Calculated properties

[DFT-r2SCAN] sodium orthotantalate (space group I-43m): E_form = -2.52 eV atom⁻¹
[phonons alone in PBEsol, at 300 K] Zr2MoRu (space group Fm-3m): electron mean free path λ (300 K) = 6.3 nm
[DFT-r2SCAN] sodium metaantimonate (space group P2/m): ρ = 5.06 g/cm³, signed distance to the hull of all other phases (positive above) = 183 meV per atom [experimental value: NaSbO3 (brizziite, R-3): density 4.95 g/cm³ (calculated from X-ray cell)]
[DFT-r2SCAN] NbTi6C (space group P-3m1): V/N = 16.0 Å^3/atom
[r2SCAN+rVV10] Sn3InCaSb3 (space group Pm-3m): E_form = -0.14 eV atom⁻¹
[DFT-r2SCAN] AgHgPb4 (space group I422): V/N = 27.6 Å^3/atom
[r2SCAN+rVV10] barium carbodiimide (space group R-3c): ρ = 3.77 g/cm³, signed distance to the hull of all other phases (positive above) = 77 meV per atom, E_coh = 5.80 eV atom⁻¹ [experimental value: BaCN2 (orthorhombic, Pn21a or Pnma): density 3.11 g/cm³ (single crystal, X-ray density, X-ray diffraction)]
[a calculation of effective masses (r2SCAN on HSE06's structure, without spin-orbit coupling)] hexagonal lithium cadmium borate: mean hole effective mass mh* = 2.18 m_0, electron DOS mass = 0.49 m_0, electron effective mass in the lightest direction = 0.41 m_0, electron effective mass in the heaviest direction = 0.55 m_0, CB to CB+1 separation ΔE at the CBM k-point = 2.47 eV, m*_DOS,h = 2.11 m_0
[mBJ] MgNaAs (space group P4/nmm): calculated difference between the lowest direct gap and the fundamental band gap in mBJ = 0.00 eV
[r2SCAN+rVV10] chalcopyrite-type copper iron diselenide: ρ = 5.53 g/cm³, E_coh = 3.95 eV atom⁻¹ [experimental value: density 5.45 g/cm³ (eskebornite, X-ray density)]
[r2SCAN+rVV10] Ti2O2N (space group P-3m1): E_form = -2.70 eV atom⁻¹
[DFT-r2SCAN] ScNiGa5 (space group P4/mmm): E_form = -0.47 eV atom⁻¹
[DFT-r2SCAN] CaMgMo2O8 (space group P-3m1): magnetic moment = 0.00 μ_B/atom
[DFT-r2SCAN] PtOsW (space group Ama2): magnetic moment = 0.00 μ_B/atom
[AMSET (r2SCAN's bands fitted to HSE06's, with spin-orbit coupling)] Bi2CsBr7 (space group P-1): AMSET thermopower at room temperature for 10¹⁹ cm⁻³ hole doping = 518 μV/K, inverse hole lifetime due to polar phonons in the impurity-free crystal at room temperature = 670.0 per ps, fraction of hole scattering due to polar phonons in the pure crystal at room temperature = 95 %
[r2SCAN+rVV10] Rb3GeS3 (space group C2/m) (remark: without LO-TO splitting): highest Γ-point phonon frequency = 388 cm-1
[a learned potential, quasi-harmonic to first order, on a structure that the potential relaxed and DFT didn't] Zr5CSb3 (space group P63/mcm): linear thermal expansion coefficient αc at room temperature calculated with a machine learning interatomic potential = 12.8 ppm/°C
[DFT-PBEsol] Pt5TiSi (space group P4/mmm): ρ = 16.62 g/cm³, DOS(EF) = 0.20 per eV per atom
[r2SCAN+rVV10] monoclinic GaInO3 (space group C2/m): calculated bandgap = 2.36 eV [experimental value: band gap 3.3 eV (β-Ga2O3 type, approximate)]
[DFT-r2SCAN] CdCuNaS2 (space group P3m1): ε∞ = 6.09, lowest zone-centre optical mode frequency = 45 cm-1, highest zone-centre vibrational frequency including the LO shift = 288 cm-1, in-phase vibration frequency of Cu and its periodic replicas = 121 cm-1
[DFT-r2SCAN] NaIO2F2 (space group Cmcm): E_form = -1.51 eV atom⁻¹ [experimental value: formation enthalpy -848.7 kJ/mol (298 K, solution calorimetry)]
[r2SCAN, for the best-conducting or the mean polarisation] ZnY2O2 (space group I4/mmm): lowest plasmon resonance energy (max-conductivity or avg. polarization) = 3.34 eV
[DFT-r2SCAN] LiRb2PS4 (space group C2/c): ρ = 2.51 g/cm³, E_coh = 3.47 eV atom⁻¹
[DFT-r2SCAN] monoclinic dibarium magnesium disilicate: ρ = 4.33 g/cm³, signed distance to the hull of all other phases (positive above) = -18 meV per atom, E_coh = 6.14 eV atom⁻¹ [experimental value: Ba2MgSi2O7 (phase not stated): density 4.26 g/cm³ (Eu-doped)]
[DFT-r2SCAN] ScCN2F (space group Pmmm): ρ = 2.42 g/cm³, signed distance to the hull of all other phases (positive above) = 20 meV per atom, E_coh = 6.17 eV atom⁻¹
[DFT-HSE06] Cu2CsBr3 (space group Cmcm): calculated Eg (direct) = 3.09 eV [experimental value: optical gap 3.89 eV (powder, photoluminescence excitation peak at room temperature)]
[r2SCAN+rVV10] HfRbSe2 (space group R-3m): E_form = -1.47 eV atom⁻¹
[DFT-r2SCAN] InScS2 (space group R-3m): V/N = 22.7 Å^3/atom
[DFT-HSE06] L-antimony(III) oxide fluoride (space group Pnma): calculated bandgap = 4.21 eV
[DFT-HSE06] Ga2InAsP2 (space group Imm2): calculated bandgap = 1.52 eV
[DFT-r2SCAN] OsSc4Cl4 (space group C2/c): ρ = 4.31 g/cm³, signed distance to the hull of all other phases (positive above) = -82 meV per atom, E_coh = 4.97 eV atom⁻¹
[r2SCAN+rVV10] ZrSb3 (space group Im-3m): bandwidth of hyperbolic dispersion = 0.00 eV, C* value in CIELAB colour space = 11, CIE L* = 83, color coordinate a* = -3, b* = 10, lowest principal plasma energy = 6.47 eV